{"compound": "GaIn3O6", "space_group": "Pm", "method": "DFT-PBEsol", "volume [Å³/atom]": 12.5}
{"compound": "In2Au3Sb5", "space_group": "R3m", "method": "DFT-PBEsol", "volume [Å³/atom]": 30.7}
{"compound": "TiNbGe2", "space_group": "Cmmm", "method": "DFT-PBEsol", "volume [Å³/atom]": 16.0}
{"compound": "LaIn2ScO6", "space_group": "R3", "method": "SevenNet-0 (machine-learned potential)", "volume [Å³/atom]": 13.9}
{"compound": "BiSbSeTe2", "space_group": "Cm", "method": "DFT (LDA)", "volume [Å³/atom]": 30.1}
{"compound": "InGaAlP3", "space_group": "Cm", "method": "PET-OMat-S+D3(BJ) (machine-learned potential)", "volume [Å³/atom]": 21.8}
{"compound": "low cristobalite (silica)", "method": "rigid-ion Morse (force field)", "volume [Å³/atom]": 13.3, "lab value": "volume 14.35 Å³/atom (diffraction)"}
{"compound": "CsCNS", "space_group": "Pnma", "method": "DFT-PBEsol", "volume [Å³/atom]": 25.6, "lab value": "volume 26.31 Å³/atom (diffraction)"}